Computed values

Calculations on AlTa4Te4Se4 in F-43m with PET-MAD-S 1.6 (machine-learned potential) (remark: without LO-TO splitting) yield a highest phonon wavenumber at q = 0 (without LO–TO splitting) of 323 cm⁻¹. With PET-OMat-S (machine-learned potential), we obtain for the Hf-Ru-Co-Ni compound HfRuCoNi in F-43m (remark: without LO-TO splitting) a highest phonon wavenumber at q = 0 (without LO–TO splitting) of 166 cm⁻¹. Calculations on the yttrium scandium gallium nitride YSc2Ga3N6 in C2/m with GGA-PBEsol (remark: without LO-TO splitting) yield a highest phonon wavenumber at q = 0 (without LO–TO splitting) of 619 cm⁻¹. With PET-OMAD-S (machine-learned potential), we obtain for half-Heusler SnInLi (remark: without LO-TO splitting) a highest phonon wavenumber at q = 0 (without LO–TO splitting) of 220 cm⁻¹. Calculations on the lutetium scandium aluminum nitride LuScAlN3 in I4mm with PET-OMat-S (machine-learned potential) (remark: without LO-TO splitting) yield a highest phonon wavenumber at q = 0 (without LO–TO splitting) of 736 cm⁻¹. With GGA-PBE, we obtain for rock-salt TiC in Fm-3m (remark: without LO-TO splitting) a highest phonon wavenumber at q = 0 (without LO–TO splitting) of 512 cm⁻¹. Calculations on the lead yttrium gallium oxide PbYGaO4 in I4mm with GGA-PBE (remark: without LO-TO splitting) yield a highest phonon wavenumber at q = 0 (without LO–TO splitting) of 609 cm⁻¹. With PET-OMat-S (machine-learned potential), we obtain for ordered Sn0.125Si0.875 in R3 (at 1.5 GPa) (remark: without LO-TO splitting) a highest phonon wavenumber at q = 0 (without LO–TO splitting) of 471 cm⁻¹. Calculations on ordered Sn0.5Ge0.5Se0.5Te0.5 in P4mm with PET-OMat-S (machine-learned potential) (remark: without LO-TO splitting) yield a highest phonon wavenumber at q = 0 (without LO–TO splitting) of 172 cm⁻¹. With r²SCAN, we obtain for NaTl-type InLi (remark: without LO-TO splitting) a highest phonon wavenumber at q = 0 (without LO–TO splitting) of 282 cm⁻¹. With MACE-MPA-0 (machine-learned potential), we obtain for GaBNAs in P3m1 (on the lattice of GaBNP) (remark: without LO-TO splitting) a highest phonon wavenumber at q = 0 (without LO–TO splitting) of 684 cm⁻¹. Calculations on CuAl3 in C2/m (-1.2% uniaxial strain along [100]) with EAM (force field) (remark: without LO-TO splitting) yield a highest phonon wavenumber at q = 0 (without LO–TO splitting) of 427 cm⁻¹. Calculations on BaTiO3 (barium metatitanate) in P4mm (on the lattice of PbTiO3) with revPBE+U (remark: without LO-TO splitting) yield a highest phonon wavenumber at q = 0 (without LO–TO splitting) of 690 cm⁻¹. Experiment gives unstrained BaTiO3 (P4mm) a highest zone-centre phonon of 519 cm⁻¹ (polycrystal, Raman). With GGA-PBEsol, we obtain for RuFe2Ni in P4/mmm (remark: without LO-TO splitting) a highest phonon wavenumber at q = 0 (without LO–TO splitting) of 245 cm⁻¹. Calculations on ordered Ge0.25Si0.75 in P-4m2 with r²SCAN (remark: without LO-TO splitting) yield a highest phonon wavenumber at q = 0 (without LO–TO splitting) of 494 cm⁻¹. Experimentally, Ge0.25Si0.75 (diamond-type random alloy, Fd-3m) has a highest zone-centre phonon of 502 cm⁻¹ (film, 300 K, Raman scattering). With SevenNet-0 (machine-learned potential), we obtain for the Zr-Au-Cu compound Zr6Au2Cu in C2/m (remark: without LO-TO splitting) a highest phonon wavenumber at q = 0 (without LO–TO splitting) of 193 cm⁻¹. Calculations on cubic perovskite cesium strontium trifluoride with GGA-PBE (remark: doubtful; without LO-TO splitting) yield a highest phonon wavenumber at q = 0 (without LO–TO splitting) of 338 cm⁻¹. Calculations on TiBi in P63/mmc with PET-OMat-S (machine-learned potential) (remark: without LO-TO splitting) yield a highest phonon wavenumber at q = 0 (without LO–TO splitting) of 207 cm⁻¹. With GGA-PBE, we obtain for HfSi (hafnium monosilicide) in Cmmm (on the lattice of TiSi) (remark: without LO-TO splitting) a highest phonon wavenumber at q = 0 (without LO–TO splitting) of 397 cm⁻¹. Calculations on the niobium titanium oxide Nb2TiO6 in P-3m1 with SevenNet-0 (machine-learned potential) (remark: without LO-TO splitting) yield a highest phonon wavenumber at q = 0 (without LO–TO splitting) of 427 cm⁻¹. With GGA-PBE, we obtain for FeSi-type ruthenium monosilicide in P213 (at 6 GPa) (remark: without LO-TO splitting) a highest phonon wavenumber at q = 0 (without LO–TO splitting) of 446 cm⁻¹. Calculations on zinc-blende MnN in F-43m (-1% biaxial strain in the (110) plane) with PET-OMat-S (machine-learned potential) (remark: without LO-TO splitting) yield a highest phonon wavenumber at q = 0 (without LO–TO splitting) of 560 cm⁻¹. With PET-OMat-S (machine-learned potential), we obtain for the zirconium titanium niobium nitride ZrTi3NbN5 in I4mm (remark: without LO-TO splitting) a highest phonon wavenumber at q = 0 (without LO–TO splitting) of 592 cm⁻¹. With SevenNet-0 (machine-learned potential), we obtain for the lead strontium fluoride Pb2SrF6 in I4/mmm (remark: without LO-TO splitting) a highest phonon wavenumber at q = 0 (without LO–TO splitting) of 388 cm⁻¹.